Simulation summary

| Formula | Symmetry | Theory | Remark | Result | measured |
|---|---|---|---|---|---|
| monoclinic CrCl₃ | - | DFT-PBEsol | - | magnetic moment per atom 0.8 μB/atom | CrCl3 (rhombohedral low-temperature phase, R-3): saturation moment per atom = 0.75 μB (in a saturating field, 2 K, magnetization) |
| scheelite-type SrMoO4 | I41/a | r2SCAN+D4 | - | calculated band gap 4.2 eV | - |
| Cs₂TeI₆ | Fm-3m | HSE06+D3 | - | calculated smallest valence-to-conduction band separation at the same k-point 2.11 eV | - |
| TaFe2 | P63/mmc | DFT-HSE06 | - | mean atomic volume 14 Å³/atom | - |
| β-BeI₂ | - | MACE-MPA-0 (a learned potential that was trained on PBE), at its own relaxed structure and not DFT's | - | formation energy per atom -0.6 eV/atom | BeI2 (phase not stated): formation enthalpy = -192.5 kJ/mol (298.15 K) |
| ZrSiS | P4/nmm | PET-OMat, Reuss's bound at 300 K, on a structure that the potential relaxed and DFT didn't | - | K0 121 GPa | bulk modulus = 141 GPa (tetragonal PbFCl-type, high-pressure synchrotron XRD) |
| MoBr₃ | Pmmn | HSEsol | in its own antiferromagnetic order | magnetic moment per atom 0.0 μB/atom | - |
| Zn₃In₂S₆ | P3m1 | MS2 | - | cell length a 3.863 Å; unit-cell parameter c 18.243 Å | a = 3.87, c = 18.9 Å (diffraction) |
| LiAlSi2O6 | C2/c | revPBE+D3 | - | effective isotropic shear modulus μ 81.0 GPa; orientation-averaged Young's modulus 204 GPa; isotropic Poisson ratio ν 0.256; second-order elastic constant C11 221 GPa; second-order elastic constant C12 89.8 GPa; second-order elastic constant C13 101 GPa | shear modulus = 72 GPa (spodumene, single crystal, 298 K, isotropic average), Poisson's ratio = 0.26 (spodumene, isotropic Voigt-Reuss-Hill average from single-crystal elastic constants); LiAlSi2O6 (keatite type, P41212): Young's modulus = 118 GPa (ceramic) |
| pseudo-hollandite TlCr₅Se₈ | - | r2SCAN+D4 | - | cell length a 18.806 Å; b-axis length 3.675 Å; unit-cell parameter c 9.088 Å; angle β between lattice vectors a and c 104.77 ° | a = 18.699, b = 3.594, c = 8.942 Å (diffraction, on the paper's own axes) |
| LiH | Fm-3m | DFT-PBEsol | - | formation energy per atom -0.4 eV/atom | formation enthalpy = -21.6 kcal/mol (298 K, calorimetry) |
| Ce₇Ni₃ | P6₃mc | vdW-DF3-opt2 | - | spin magnetic moment of Ce 0.00 μ_B | - |
| K₃NaSn₃Se₈ | P4/nbm | r2SCAN+rVV10 | - | formation energy per atom -0.9 eV/atom | - |
| hcp Y | P63/mmc | PBE0 | - | θD 281 K | Debye temperature = 256 K (low temperature) |
| SrFe2As2 | I4/mmm | revTPSS | in its own antiferromagnetic order | magnetic moment per atom 0.0 μB/atom | - |
| Li₂CdGeS₄ | Pmn2₁ | MS2 | - | cell length a 7.754 Å; b-axis length 6.814 Å; unit-cell parameter c 6.380 Å | a = 7.737, b = 6.85, c = 6.369 Å (single crystal, 295 K, single-crystal X-ray diffraction, on the paper's own axes) |
| orthorhombic LaInO₃ | - | DFT-PBE | - | calculated band gap 2.7 eV | - |
| Nb₂SnC MAX phase | - | r2SCAN+D3 | - | mean atomic volume 16 Å³/atom | - |
| rock-salt NaBr | Fm-3m | PET-OMATPES (a learned potential that was trained on r2SCAN), at its own relaxed structure and not DFT's | - | mean atomic volume 26 Å³/atom | volume = 26.64 Å³/atom (diffraction) |
| C15 GdFe2 | Fd-3m | BLYP | - | spin magnetic moment of Gd 7.28 μ_B; spin magnetic moment of Fe 2.13 μ_B | - |
| full-Heusler Co₂TiSi | - | vdW-DF-cx | - | magnetic moment per atom 0.5 μB/atom | saturation moment per atom = 0.49 μB (L2_1 Heusler, 5 K, SQUID magnetometry) |
| LiF | - | rev-vdW-DF2 | - | mean atomic volume 8 Å³/atom | volume = 8.17 Å³/atom (diffraction) |
| BaFe₂Se₃ | Pnma | PBE+U | in its own antiferromagnetic order | magnetic moment per atom 0.0 μB/atom | - |
| antiperovskite MgNi₃C | - | optB88-vdW | - | mean atomic volume 11 Å³/atom | - |